First-principles data

CaCoF4 [I41/a], (001) surface, 8.2 Å film
functional: MACE-MPA-0 (machine-learned potential)
surface formation energy: 0.47 J/m²

RuNi2Cu2 (11-20) [R-3m], film thickness 8.9 Å
functional: DFT (LDA)
remark: doubtful: it includes the strain energy of another functional's geometry
surface formation energy: 2.66 J/m²

Mo3VS3Se5 [P3m1]
functional: rVV10
density of electronic states g(E) within roughly 0.4 eV on either side of the Fermi level: 0.246 states/eV per atom
spin polarization ratio near the Fermi energy: -23.48 %
maximum local spin moment: 0.741 μ_B

LiCaGaF6 [P312], neutral O interstitial, periodic cell with 27 atoms
functional: HISS
calculated width of the largest electronic gap close to E_F: 8.554 eV
calculated occupied-unoccupied gap: 8.554 eV

3R beta-CuCNS, Ni on the Cu site, substituted fraction x = 1/8
functional: DFT (LDA)
remark: doubtful: the moment doesn't fit the electron count, so bands are partly filled on this k-mesh
calculated width of the largest electronic gap close to E_F: 1.815 eV
calculated occupied-unoccupied gap: 0.000 eV
expt.: undoped CuCNS (beta, hexagonal (rhombohedral), R3m): band gap = 3.6 eV (powder, UV-visible absorption)

ScInMnSe3 [Cmcm], (110) surface, 3.7 Å film
functional: DFT (r2SCAN)
remark: not the ground state
E_vac − E_CBM: 3.99 eV

PtPd5Ag4 (110) [P4/mmm], film thickness 5.9 Å
functional: DFT-PBEsol
E_vac − E_F: 4.99 eV

CoNiAg14 [Cmmm]
functional: hybrid DFT (HSE06)
remark: doubtful: it includes the strain energy of another functional's geometry
mixing energy relative to NiAg7 and CoAg7 in the I4/mmm structure: 2.649 meV atom⁻¹

InGa6AsSb6 [P1], neutral missing Ga atom (site 3 of 6), periodic cell with 42 atoms
functional: rMS-RPBEl
remark: doubtful: the moment doesn't fit the electron count, so bands are partly filled on this k-mesh
calculated occupied-unoccupied gap: 0.000 eV

Mg2Cd2ZnS5 [Imm2], (100) surface, 6.0 Å film
functional: r²SCAN+D3(BJ)-ATM
IP: 6.10 eV

La3ScZn4 [P4/mmm], Zr on the Sc site, substituted fraction x = 1/4
functional: DFT (r2SCAN)
unit-cell edge length a: 3.571 Å
c-axis lattice parameter: 15.11 Å
mean dopant–neighbour distance over the 8 closest atoms: 2.850 Å
relative change in volume per atom: -0.322 %

MgGa [Cmcm]
functional: DFT (r2SCAN)
V/N: 19.6 Å³/atom
expt.: MgGa (I41/a): volume = 19.16 Å³/atom (diffraction)

Si3C4 [Imm2]
functional: GFN1-xTB (tight binding)
density of electronic states g(E) within roughly 0.4 eV on either side of the Fermi level: 0.097 states/eV per atom

La2Pd3ZnGe4 [C222], Sn substituting for Ge (site 2 of 3), 1 in 12
functional: PET-OMat-S (machine-learned potential)
ΔE_sub: 0.24 eV

Nb3Si2 [P4/mbm]
functional: DFT (r2SCAN)
density of electronic states g(E) within roughly 0.2 eV on either side of the Fermi level: 0.599 states/eV per atom

ZrCoSi (100) [P4/nmm], film thickness 5.6 Å
functional: DFT (r2SCAN)
E_vac − E_F: 3.89 eV

LiNi2P2 [I4/mmm], neutral missing Ni atom, 25-atom cell, μ_i = μ_i(pure element)
functional: MACE-MPA-0 (machine-learned potential)
E_f: 1.19 eV

HfRhAs [Pnma], (010) surface, 7.8 Å film
functional: r²SCAN+SOC
remark: doubtful: it includes the strain energy of another functional's geometry
surface formation energy: 1.96 J/m²

Mg2PN3 [Cmc21], Pd on the Mg site, substituted fraction x = 1/12
functional: PBEsol+DMFT
largest long-lived d-shell local moment in the paramagnetic state: 0.017 μ_B
instantaneous d-shell moment (maximum over sites): 0.830 μ_B

YSc3Al4N8 [Cm]
functional: GW (G0W0 from r²SCAN)
calculated width of the largest electronic gap close to E_F: 1.975 eV
calculated occupied-unoccupied gap: 1.975 eV

RbLiSe [P4/nmm], (100) surface, 11.4 Å film
functional: PET-MAD-S 1.6 (machine-learned potential)
surface formation energy: 0.40 J/m²

TiPdPb [F-43m], Ga substituting for Pb, 1 in 8
functional: DFT-PBEsol
remark: doubtful
total spin magnetic moment of the cell: 0.363 μ_B
maximum local spin moment: 0.053 μ_B

Ti2In2N (11-20) [R-3m], film thickness 9.4 Å
functional: DFT-PBEsol
surface formation energy: 1.46 J/m²

Mo4Pd3Pt5 [C2]
functional: AM05
density of electronic states g(E) within roughly 0.4 eV on either side of the Fermi level: 0.631 states/eV per atom

B19 WIr [Pmma], (001) surface, 14.4 Å film
functional: DFT (r2SCAN)
density of electronic states g(E) within roughly 0.2 eV on either side of the Fermi level: 0.776 states/eV per atom

CaPS3 [R-3], neutral P-on-S antisite defect, periodic cell with 40 atoms
functional: RS-DDH
calculated occupied-unoccupied gap: 1.954 eV
total spin magnetic moment of the cell: 1 μ_B
maximum local spin moment: 0.337 μ_B

Cr2Cu2SbS6 [C2/m]
functional: hybrid DFT (HSE06)
formation energy per atom: -0.58 eV atom⁻¹

Sn4Si4C5Ge3 [P1], Al substituting for Si (site 2 of 4), 1 in 8
functional: DFT-PBEsol
remark: doubtful
ΔE_sub: -0.23 eV

Ti6PdSb [Pm-3], Mg on the Ti site, doped with 8.33% magnesium
functional: hybrid DFT (HSE06)
density of electronic states g(E) within roughly 0.4 eV on either side of the Fermi level: 0.706 states/eV per atom

Ba2Au (100) [I4/mcm], film thickness 3.9 Å
functional: DFT-PBEsol
surface formation energy: 0.46 J/m²

Lu2SiO5 [P21/c], Cu substituting for Si, 1 in 4
functional: hybrid DFT (HSE06)
calculated width of the largest electronic gap close to E_F: 3.464 eV
calculated occupied-unoccupied gap: 1.526 eV
total spin magnetic moment of the cell: 3 μ_B
maximum local spin moment: 1.098 μ_B
expt.: undoped Lu2SiO5 (C2/c): optical gap = 6.6 eV (8 K)

LiH2SeI [Pmma], neutral H self-interstitial, periodic cell with 40 atoms
functional: DFT (r2SCAN)
calculated width of the largest electronic gap close to E_F: 2.387 eV
calculated occupied-unoccupied gap: 1.138 eV